First-principles data

Sr4AcAsSe4 (P4/nmm), (111) slab
functional: r²SCAN+rVV10
surface formation energy: 0.61 J/m²

Sn3WO6 (R3)
functional: rev-vdW-DF2
density ρ: 6.03 g cm⁻³

CaTiSiO5 (C2/c)
functional: r²SCAN
bulk elastic modulus: 136 GPa
measured: bulk modulus 131.4 GPa (titanite A2/a, isothermal, high-pressure A2/a phase, fit to data above 3.6 GPa, K' fixed at 4, high-pressure X-ray diffraction)

GdMo5O8 (P21/c)
functional: r²SCAN+U
bulk elastic modulus: 114 GPa

Cs2RuRh3Sb4 (C222)
functional: PBEsol
shear modulus G: 25 GPa
elastic modulus (E): 61 GPa

Sr2Ta2O7 (Fd-3m)
functional: r²SCAN+rVV10
enthalpy of formation: -3.33 eV per atom

MgZr2Cu2 (P4/mbm)
functional: r²SCAN
average volume per atom: 18.1 A^3/atom

fluorite-type PtAl2
functional: r²SCAN
enthalpy of formation: -0.97 eV per atom
measured: formation enthalpy -252 kJ/mol (quoted from the de Boer and Pretorius compilations)